DFT results

- BiO2 (space group C2/c, #15), +1% biaxial strain parallel to (001): DFT-r2SCAN calculated min. direct gap 1.567 eV; vs measured: unstrained BiO2 (C2/c): band gap = 2.0 eV (powder)
- KFeO3 (space group R-3): HSE12 calculated min. direct gap 2.642 eV, highest spin moment of any atom 3.052 μ_B
- AgCNS (space group C2/c), -3% uniaxial strain along [100]: N12-SX calculated min. direct gap 3.755 eV
- CsAgCdS2 (space group I-4m2): RS-DDH calculated min. direct gap 2.272 eV, median optical transition energy 7.213 eV; vs measured: CsAgCdS2 (alloy, I4/mmm): band gap = 2.42 eV (diffuse reflectance)
- Cd2LuSbO6 (space group C2/m, #12), constrained to the Ca2LuSbO6 lattice: TASK calculated min. direct gap 3.025 eV
- C2H5N11O2 (space group P-1), at 1.5 GPa: HSE06+D3 calculated min. direct gap 3.206 eV
- CsK2TlCl4 (space group P2/m), +1% biaxial strain in the (010) plane: PBEsol0 calculated min. direct gap 5.687 eV, median optical transition energy 10.78 eV
- Zr2PtS2Se4 (space group P3m1, #156): HSE06+D3(BJ) calculated min. direct gap 1.290 eV
- CBr3F (space group Pnma, #62), P = 1.5 GPa: DD-RSH-CAM calculated min. direct gap 6.259 eV
- BiPb2TaO6 (space group I4/m, #87): DFT-HSE06 calculated min. direct gap 2.851 eV
- Pb3CdSe4 (space group Amm2, #38): B1WC calculated min. direct gap 1.274 eV
- CaSiF6 (space group R-3, #148): DFT-HSE06 calculated min. direct gap 9.776 eV, median optical transition energy 20.04 eV
- N (space group P63/mmc, #194), P = 0.5 GPa: HSE06+D3 calculated min. direct gap 9.131 eV, median optical transition energy 13.92 eV; vs measured: N2 (Pa-3): optical gap = 8.5 eV (film, 6 K, VUV absorption)
- PbIn2SnO6 (space group R-3, #148): r2SCAN+rVV10 calculated min. direct gap 2.326 eV
- C2HgN2O2 (space group Cmce, #64), P = 4.5 GPa: rev-vdW-DF2 calculated min. direct gap 3.351 eV; vs measured: C2HgN2O2 (Cmce) at ambient pressure: optical gap = 4.4 eV (optical measurement)
- ZnSnP14 (space group Pnma, #62), uniaxial strain ε = +3% along [010]: r2SCAN0 calculated min. direct gap 2.723 eV; vs measured: unstrained ZnSnP14 (Pnma): band gap = 1.6 eV